DFT results

Q: What does r²SCAN give for rutile-type SiO2 (pressurized to 4 GPa)?
A: The volume is 7.7 Å³ per atom.
Experiment gives SiO2 (P42/mnm) at ambient pressure a volume of 7.77 Å³/atom (300 K, diffraction).

Task: estimate the RPBE result for HgMgSe2 [P3m1].
Answer: volume 29.9 Å³ per atom

Task: estimate the GGA-PBEsol result for Ta2TiN3 [P-6].
Answer: volume 10.9 Å³ per atom

Task: estimate the GGA-PBE result for CsTlGe2Cl6 [P4/mmm].
Answer: hole mass (harmonic mean over directions) 0.061 m_e